First-principles data

At the PBEsol level, Au2Cu3InSn6 (R-3) shows an energy of formation of -0.09 eV per atom.
According to mBEEF, Al4FeY (Pmma) (remark: doubtful: it includes the strain energy of another functional's geometry) has an energy of formation of -0.45 eV per atom.
According to LDA, Co3Fe2Si3 (Amm2) has an energy of formation of -0.57 eV per atom.
According to HSE06, α-MoNiO4 has an energy of formation of -1.82 eV per atom. Experimentally, MoNiO4 (C2/m) has a formation enthalpy of -251.3 kcal/mol (298 K).
According to LDA, Ni3PdSc4 (R-3m) (remark: doubtful: it includes the strain energy of another functional's geometry) has an energy of formation of -0.59 eV per atom.
At the r2SCAN+D3(BJ) level, Nb2S6V (P-31m) shows an energy of formation of -1.22 eV per atom.
At the HSE06 level, AsIn4P3S4 (Cm) (remark: doubtful: it includes the strain energy of another functional's geometry) shows an energy of formation of -0.30 eV per atom.
According to PET-OMat-S (machine-learned potential), Au3Pt (Pmmm) has an energy of formation of 0.01 eV per atom.
At the r2SCAN+D3(BJ)-ATM level, Cu2O (P4_32_12) shows an energy of formation of -0.33 eV per atom. In experiments on Cu2O (cuprite, Pn-3m), the formation enthalpy is -168.6 kJ/mol (298 K).
At the r2SCAN+rVV10 level, alpha-CrO4Sr2 (I4/mmm) (remark: doubtful: it includes the strain energy of another functional's geometry) shows an energy of formation of -2.88 eV per atom.
At the MACE-MPA-0 (machine-learned potential) level, NiPdSn (P-62m) shows an energy of formation of -0.30 eV per atom.
At the PBEsol level, RuCo2Ni2RhAl6 (Pmm2) shows an energy of formation of -0.72 eV per atom.
At the r2SCAN+rVV10 level, AlHf2Ni4Zn (P-3m1) shows an energy of formation of -0.54 eV per atom.
According to HSE06, ZrTi2Nb3Ni9 (P1) (remark: doubtful: it includes the strain energy of another functional's geometry) has an energy of formation of -0.15 eV per atom.
At the WC level, Hf2NiZr (P4/mmm) (remark: doubtful: it includes the strain energy of another functional's geometry) shows an energy of formation of -0.23 eV per atom.
At the r2SCAN level, SiTiW (Pnma) shows an energy of formation of -0.58 eV per atom.
At the r2SCAN level, rocksalt CeSb shows an energy of formation of -1.41 eV per atom. In experiments on it, the formation enthalpy is -252 kJ/mol (calorimetry).
According to r2SCAN, In2La3 (Immm) (remark: doubtful: it includes the strain energy of another functional's geometry) has an energy of formation of -0.55 eV per atom.
At the r2SCAN+rVV10 level, C3Si2Ta (Cmc2_1) shows an energy of formation of -0.07 eV per atom.
According to MACE-MPA-0 (machine-learned potential), CdGa2HfO6 (P-3m1) has an energy of formation of -2.27 eV per atom.
At the rVV10 level, an atomically thin sheet of Sb2Te5 (C2/m) (1 monolayer) shows an energy of formation of 0.17 eV per atom.
At the r2SCAN-L level, Si6TaTi2 (C222) (remark: doubtful: it includes the strain energy of another functional's geometry) shows an energy of formation of -0.41 eV per atom.
According to MACE-MPA-0 (machine-learned potential), Cd4Mg3O8Zn (P1) has an energy of formation of -1.79 eV per atom.
At the PBEsol level, V2RhPt3 (Pmm2) shows an energy of formation of -0.51 eV per atom.
At the r2SCAN level, Al4Mn5Ta (P4/mmm) (remark: doubtful) shows an energy of formation of -0.24 eV per atom.
According to PBEsol, AuBa2IO2 (R-3m) has an energy of formation of -1.97 eV per atom.
According to r2SCAN, LaYSeS (R3m) has an energy of formation of -2.28 eV per atom.
At the HSE06 level, CaPtSn (P-62m) (remark: doubtful: it includes the strain energy of another functional's geometry) shows an energy of formation of -0.97 eV per atom.
At the vdW-DF2 level, Cl3CrRb (C2/c) (remark: not the ground state; doubtful: it includes the strain energy of another functional's geometry) shows an energy of formation of -1.79 eV per atom.
At the r2SCAN level, YScTa2Ir4Sb3P (Pm) shows an energy of formation of -0.86 eV per atom.
According to SOGGA, SrCu2Si2 (I4/mmm) (remark: doubtful: it includes the strain energy of another functional's geometry) has an energy of formation of -0.41 eV per atom.
According to PBEsol, NaLiCaMgBr6 (R3) has an energy of formation of -1.79 eV per atom.